Calculated properties

When FeBO3 (R-3c) is measured, a = 4.626, c = 14.493 Å (diffraction). We ran GGA-PBE on calcite-type FeBO3 and found that its lattice parameter c is 14.647 Å. When ZnB12O14(OH)10 (space group P21/c) is calculated with GGA-PBEsol, the lattice parameter c is 8.665 Å. Measurements on Nb2AlC (P63/mmc) find c = 13.878 Å (powder, X-ray diffraction). When Nb2AlC MAX phase (space group P63/mmc) is calculated with r²SCAN, the lattice parameter c is 13.938 Å. In the lab, Tl6SI4 (P4/mnc) shows a = 9.176, c = 9.588 Å (293 K, diffraction). When Tl6SI4 (space group P4/mnc) is calculated with GGA-PBEsol, the lattice parameter c is 9.564 Å. In the lab, MnNi (P4/mmm) shows a = 2.61, c = 3.49 Å (diffraction). When MnNi (space group P4/mmm) is calculated with GGA-PBEsol, the lattice parameter c is 3.553 Å. In the lab, RbTbSe2 (R-3m) shows a = 4.22, c = 23.631 Å (153 K, X-ray diffraction). We ran GGA-PBE on RbTbSe2 (space group R-3m) and found that its lattice parameter c is 23.997 Å. In the lab, CaMg2Bi2 (P-3m1) shows a = 4.724, c = 7.651 Å (173 K, diffraction). When CaMg2Bi2 (space group P-3m1) is calculated with GGA-PBEsol, the lattice parameter c is 7.578 Å. Experimentally, WSi2 (I4/mmm) has a = 3.213, c = 7.887 Å (C11b). We ran GGA-PBE on tetragonal WSi2 and found that its lattice parameter c is 7.866 Å. Experimentally, Ca3Ga3TaSi2O14 (P321) has a = 8.108, c = 4.985 Å (293 K, diffraction). We ran r²SCAN on catangasite (Ca3Ga3TaSi2O14) and found that its lattice parameter c is 4.981 Å. As measured, Nd10OSe14 (I41/acd) has a = 15.598, c = 20.629 Å (293 K, diffraction). When Nd10OSe14 (space group I41/acd) is calculated with GGA-PBEsol, the lattice parameter c is 20.499 Å. We ran GGA-PBEsol on B4C (space group Cm) and found that its lattice parameter c is 5.028 Å and its lattice parameter β is 118.73 deg.